Calculated properties

## LaMnZn2 (space group P4/mmm, tetragonal), -3% strain along the [100] axis, no transverse cell relaxation
DFT (PBEsol) results
mean nearest-neighbour distance: 2.718 Å
shortest La–neighbor distance in the first coordination shell: 3.101 Å
distance from lanthanum to the furthest atom in its first coordination sphere: 3.585 Å

## ordered Sr0.5Ca0.5HfO3 (space group I-42m, tetragonal)
DFT (LDA) results
average electron effective mass: 0.87 mₑ

## Ge6S5Se (space group C2/m, monoclinic)
DFT (PBE) results
theoretical band gap: 0.00 eV

## Co (space group Fd-3m)
PET-OMat-S (machine-learned potential) results
Debye temperature (elastic): 444.4 K
experiment: Co (hcp, P63/mmc): Debye temperature = 380 K (293 K, calorimetric)

## MnZnTe2 (space group Pnnm)
DFT (LDA) results
remark: doubtful
density of states within about 0.2 eV of the Fermi energy: 0.852 states/eV per atom

## antimony telluride, 2D sheet
hybrid DFT (HSE06) results
CBM depth below vacuum: 4.09 eV

## B2 NiZn
LAK results
formation energy per atom: -0.18 eV/atom

## ordered W0.25Mo0.75O2 (space group P-6m2, hexagonal)
DFT (LDA) results
theoretical smallest valence-to-conduction band gap at the same k-point: 1.279 eV

## KCuH3 (space group I4/mcm, tetragonal), biaxially strained by +3% in the (001) plane
PBE+D3(BJ) results
remark: without LO-TO splitting
maximum zone-center phonon frequency (no LO-TO splitting): 1565 1/cm

## Hf2ZrRuN4 (space group Pmmm)
PET-OMat-S (machine-learned potential) results
lowest optical-branch frequency at the BZ center (negative for an imaginary mode): -125.7 1/cm

## Al5InSb6 (space group P31m, trigonal), biaxially strained by -2% in the (0001) plane
DFT (LDA) results
a: 7.395 Å
c lattice constant: 7.254 Å
mass density: 4.738 g cm⁻³
mean nearest-neighbour distance: 2.631 Å
shortest Sb–neighbor distance in the first coordination shell: 2.608 Å
distance from antimony to the furthest atom in its first coordination sphere: 2.785 Å

## Si8CGe7 (space group C2, monoclinic)
DFT (PBEsol) results
remark: doubtful: the gap is so narrow that the bands may be inverted
hole effective mass (harmonic mean over directions): 0.202 mₑ

## ordered MgS0.5Te0.5 (space group P3m1, trigonal), (11-20) in-plane biaxial strain of +2%, no out-of-plane cell relaxation
DFT (PBEsol) results
energy relative to the unstrained structure: 5.876 meV/atom
mean biaxial stress (tension positive): 1.816 GPa

## half-Heusler titanium nickel tin (space group F-43m, cubic)
DFT (PBE) results
Hill shear modulus: 67.99 GPa
Young's modulus (Voigt–Reuss–Hill average): 172.6 GPa
C11: 220.4 GPa
C12: 76.88 GPa
C44: 65.59 GPa
experiment: shear modulus = 67.5 GPa (half-Heusler, isotropic polycrystal, printed as c44, RUS), Young's modulus = 171.6 GPa

## TaNbS5 (space group Pmn2_1, orthorhombic)
PBE0@PBE results
theoretical smallest valence-to-conduction band gap at the same k-point: 2.607 eV

## cubic SrTiO3 (space group Pm-3m), on the lattice of CaTiO3
DFT (r2SCAN) results
mean nearest-neighbour distance: 2.086 Å
average of the 12 shortest interatomic distances from the Sr site: 2.724 Å

## ordered WS0.5Se1.5, 2D sheet
LAK results
theoretical band gap: 1.90 eV

## Ce2MnN2Cl2 (space group I4/mmm, tetragonal), +3% strain along the [001] axis, no transverse cell relaxation
DFT (PBEsol) results
density of states within about 0.2 eV of the Fermi energy: 1.506 states/eV per atom
DOS spin polarization near EF: 62.14 %
energy relative to the unstrained structure: 1.561 meV/atom
uniaxial tensile stress (negative in compression): 1.063 GPa

## NaLiZnS2 (space group I-4m2, tetragonal)
PET-OMat-S (machine-learned potential) results
cell volume per atom: 19.1 Å3/atom

## HfPt3Si4 (space group Pm, monoclinic), +2.4% strain applied along the [100] axis
DFT (PBE) results
density of states within about 0.2 eV of the Fermi energy: 0.506 states/eV per atom
energy relative to the unstrained structure: 3.562 meV/atom
uniaxial tensile stress (negative in compression): 2.930 GPa

## rock-salt lead telluride (space group Fm-3m, cubic)
PET-OMAD-S (machine-learned potential) results
cell volume per atom: 33.4 Å3/atom
experiment: volume = 33.73 Å³/atom (diffraction)

## Ga6P5As (space group P3m1, trigonal), biaxially strained by -1% in the (0001) plane
DFT (r2SCAN) results
theoretical smallest valence-to-conduction band gap at the same k-point: 1.436 eV

## Ag3Sb (space group Pmm2, orthorhombic)
DFT (LDA) results
cell volume per atom: 18.5 Å3/atom
experiment: volume = 18.69 Å³/atom (diffraction)

## cubic potassium niobate
rSCAN results
formation energy per atom: -2.69 eV/atom
experiment: KNbO3 (orthorhombic perovskite, Amm2): formation enthalpy = -1336 kJ/mol (powder, 298 K, oxide melt solution calorimetry with thermochemical cycle)

## IrGa3 (space group P4_2/mnm, tetragonal)
DFT (PBEsol) results
theoretical band gap: 0.00 eV

## ordered ZnSe0.75Te0.25 (space group Cm, monoclinic)
DFT (LDA) results
average of the 4 shortest interatomic distances from the Zn site: 2.465 Å

## BaLi2SnSe4 (space group P-42c, tetragonal)
DFT (PBE) results
cell volume per atom: 28.8 Å3/atom

## CdNiSeTe (space group R3m, rhombohedral)
PET-OMat-S (machine-learned potential) results
C44: 7.79 GPa
Poisson's ratio (Hill): 0.426
longitudinal wave speed cL in a polycrystal: 3.178 km/s
polycrystalline transverse sound velocity: 1.143 km/s
Debye temperature (elastic): 131.1 K

## ordered Hg0.5Mg0.5Se0.25S0.25Te0.5 (space group Pmm2, orthorhombic)
PET-OMAD-S (machine-learned potential) results
formation energy per atom: -0.59 eV/atom

## TiRuIr2O8 (space group Pmmm, orthorhombic)
DFT (PBE) results
remark: without LO-TO splitting
maximum zone-center phonon frequency (no LO-TO splitting): 738 1/cm

## hexagonal sodium antimonide (space group P6_3/mmc, hexagonal), biaxially strained by +0.75% in the (0001) plane
PET-OMAD-S (machine-learned potential) results
remark: without LO-TO splitting
maximum zone-center phonon frequency (no LO-TO splitting): 196 1/cm

## Ti2Nb2VN5 (space group R3m, rhombohedral), biaxially strained by +1.5% in the (0001) plane
DFT (LDA) results
theoretical band gap: 0.00 eV